Relaxed structures from a DFT study of α-Ga2O3 (R-3c) with F on 4.17% of the O sites (2.6×10²¹ cm⁻³); periodic array of neutral dopants, at the undoped r2SCAN lattice

They can include metastable forms, forms that only their symmetry keeps from distorting, and reference structures, such as a clean host or a free molecule. Many lattices were held, and may come from another functional.

A doped cell (Ga16O23F), relaxed in r2SCAN on the undoped crystal's lattice:
{"group": "C2", "cell": {"a": 10.652, "b": 9.971, "c": 7.295, "beta": 95.18}, "sites": [["F", "2a", 0, 0.0858, 0], ["Ga", "4c", 0.1051, 0.7522, 0.3953], ["Ga", "4c", 0.1055, 0.2483, 0.3938], ["Ga", "4c", 0.1058, 0.7491, 0.8942], ["Ga", "4c", 0.1106, 0.2571, 0.8895], ["Ga", "4c", 0.1413, 0.4996, 0.1104], ["Ga", "4c", 0.1431, 0.5021, 0.5978], ["Ga", "4c", 0.1442, 0.9992, 0.6075], ["Ga", "4c", 0.157, 0.9944, 0.1103], ["O", "2a", 0, 0.5993, 0], ["O", "2b", 0, 0.3998, 0.5], ["O", "2b", 0, 0.9021, 0.5], ["O", "4c", 0.0741, 0.321, 0.1474], ["O", "4c", 0.0748, 0.1725, 0.6557], ["O", "4c", 0.0755, 0.6752, 0.6513], ["O", "4c", 0.0775, 0.8266, 0.1512], ["O", "4c", 0.1698, 0.4295, 0.8442], ["O", "4c", 0.1738, 0.075, 0.349], ["O", "4c", 0.1739, 0.5771, 0.3485], ["O", "4c", 0.1762, 0.9235, 0.8511], ["O", "4c", 0.2469, 0.1513, 0.9994], ["O", "4c", 0.249, 0.3484, 0.4987]]}
